Crystal, Symmetry, System, experiment, Method, Remark, Result
alpha-GeSe, Pnma, +0.75% uniaxial strain along [001], "unstrained GeSe (Pnma): band gap 1.0 eV (single crystal, optical absorption)", HSE06, -, computed bandgap energy 1.42 eV
BiSb7Te12, "R3m, no. 160", (0001) in-plane biaxial strain of +1%, -, PET-OMAD-S+D3(BJ) (machine-learned potential), -, atomic volume 30.1 Å^3/atom
Sc3Si2N3O4, "I-4m2, no. 119", under 5 GPa, -, r2SCAN, -, (V − V_0)/V_0 -1.889 %
alpha-MnTe, -, "+2.4% biaxial strain parallel to (0001), zero out-of-plane strain", -, SevenNet-0 (machine-learned potential), doubtful: it relaxed to a cell whose proportions differ from the given one's by over 8%, "energy difference ΔE with respect to the unstrained lattice 9.524 meV per atom; average in-plane normal stress (+ tensile, − compressive) 2.650 GPa"